Calculations on InNaO (P4/mmm) (ε_biax = +1.5% in the (001) plane) with PBE yield a N(E) within ~0.2 eV of EF of 0.220 states/eV per atom, a mean Fermi velocity ⟨vF⟩ of 5.176 10⁵ m/s, an E(ε) − E(0) of 1.348 meV/atom and an average in-plane stress (σxx + σyy)/2 (tensile > 0) of 1.053 GPa. Calculations on EuCa (P4/mmm) with SevenNet-0 (machine-learned potential) (remark: not the ground state) yield a bulk modulus of 16 GPa. Calculations on Al2O3 (Pna2_1) (+4.5% shear, axes [001] and [010]) with HSE06@PBE yield a theoretical E_gap of 6.68 eV. Measurements on unstrained Al2O3 (α, R-3c) find a band gap of 8.8 eV (300 K). Calculations on SnGa4Se7 (Pc) with r2SCAN yield a lattice parameter along the a axis of 7.646 Å, a b of 6.745 Å, a c-axis length of 13.15 Å, a ρ of 4.852 g/cc, a ⟨dNN⟩ of 2.428 Å and a conventional unit-cell parameter β of 106.5 deg. Experiment gives it a = 7.577, b = 6.666, c = 13.023 Å (293 K, X-ray diffraction, on the paper's own axes) and a density of 5.009 g/cm³ (monoclinic, single crystal, X-ray density). Calculations on Ga2AlInAsBi3 (Cm) (+2% strain applied along the [010] axis) with PBEsol (remark: doubtful) yield a N(E) within ~0.2 eV of EF of 0.072 states/eV per atom. Calculations on ordered W0.25Mo0.75S1.5Se0.5 (Pm) (under uniaxial strain of +1% in the [010] direction, other dimensions fixed) with PBE+D3(BJ) (remark: doubtful) yield an effective mass of electrons of 0.70 m0. Calculations on MgZrF6 (Fm-3m) with RPBE yield a theoretical direct gap Eg,dir of 6.563 eV. Calculations on ordered Sc0.5In0.5N (R-3m) with PBE yield a static k value of 49.9. With PBE, we obtain for ScBN2 (C2/m) (ε_biax = -2.4% in the (001) plane) a lattice parameter along the a axis of 10.94 Å, a b of 2.638 Å, a c-axis length of 5.670 Å, a ρ of 3.774 g/cc, a ⟨dNN⟩ of 1.634 Å and a distance from nitrogen to the closest atom in its first coordination shell of 1.415 Å. With PBEsol, we obtain for ordered Ga0.5Al0.5P (R3m) ((0001) plane strained biaxially by -4.5%, remaining dimensions unchanged) an E(ε) − E(0) of 54.01 meV/atom and an average in-plane stress (σxx + σyy)/2 (tensile > 0) of -10.12 GPa. Calculations on L12 CuPt3 (Pm-3m) with PET-OMat-S (machine-learned potential) yield a volume of 14.7 Å³/atom. With LDA, we obtain for Ru2NiAl3 (Pmmm) a N(E) within ~0.4 eV of EF of 0.349 states/eV per atom. Calculations on Fe3Co4PtPd4 (Pmm2) with EAM (force field) yield a bulk modulus of 184 GPa. Calculations on a 2D sheet of HfSnS2Se2 (uniaxially strained in-plane by +2%, normal to a shortest lattice vector) with HSE06 (remark: doubtful) yield an ionisation energy of 6.60 eV. Calculations on WNiAl3 (I4mm) (at a pressure of 2.5 GPa) with PBE yield a volume change of -1.645 %. Calculations on BaAl2HfO6 (P4/mmm) with r2SCAN yield a volume of 10.4 Å³/atom.